First-principles data

- trigonal Ga6Al12P3SiAs14 in P31m, trigonal: PBE calculated E_LUMO − E_HOMO 0.000 eV
- B11 TiCu, (001) facet, 5.8 Å thick layer: LDA N(EF) 2.741 states/eV per atom
- cubic Ni2TiO4 in Fd-3m, cubic, Al atom occupying a Ti lattice site, Al doping level: 12.5%: PBEsol calculated largest Eg near the Fermi energy 0.625 eV, calculated E_LUMO − E_HOMO 0.000 eV
- 1T-TiSe2 in P-3m1, sheet, 2 layers: vdW-DF calculated band-gap energy 0.0 eV [lab value: TiSe2 (single layer, (1x1) normal phase, P-3m1): band gap = 0.1 eV (monolayer, film, 300 K, ARPES)]
- orthorhombic ZrPbPBr in Pmn2_1, orthorhombic: PET-OMat-S (machine-learned potential) (remark: doubtful: it includes the strain energy of another functional's geometry) formation enthalpy -0.7 eV atom⁻¹
- orthorhombic SnGeSe2 in Pmc2_1, orthorhombic, two-dimensional structure, 1 layer thick: LDA (remark: doubtful) valence band maximum below the vacuum level 4.9 eV
- monoclinic SnGeTe2 in C2/m, monoclinic: PET-OMAD-S (machine-learned potential) V/N 28 A^3/atom
- wurtzite ZnO in P6_3mc, hexagonal: PBEsol length of lattice vector a 3.231 Å, length of lattice vector c 5.216 Å [lab value: a = 3.25, c = 5.21 Å (wurtzite, 300 K)]
- triclinic Ga2BSbP2 in P1, triclinic: r²SCAN CBM effective mass 0.27 mₑ
- In2Ga4AsSb5 in Pm: LDA (remark: doubtful) density of states N(E) averaged over approximately EF ± 0.4 eV 0.077 states/eV per atom
- rhombohedral InGaS2 in R3m, rhombohedral, two-dimensional structure, layer count 3: PBEsol (remark: doubtful) CBM depth below vacuum 5.2 eV
- orthorhombic TiZrGeSi3 in C222, orthorhombic: PET-OMat-S (machine-learned potential) V/N 16 A^3/atom
- Al3PAs2 in I-4m2, neutral Al vacancy (next to 4 As), 30-atom cell, from the pure elements: r²SCAN ΔEf 4.9 eV
- beta-NiH, (001) facet, 7.4 Å thick layer: PBE slab thickness between the outermost nuclei 5.905 Å, minimum interatomic distance 1.785 Å
- TaWSe4 in Pmmn, sheet, 2 layers: PBE+D3(BJ) electron work function 5.3 eV
- α′-CoFe, (110) facet, 8.0 Å thick layer: PBE mean nearest-neighbour (NN) spacing 2.419 Å, slab thickness between the outermost nuclei 6.069 Å, minimum interatomic distance 2.372 Å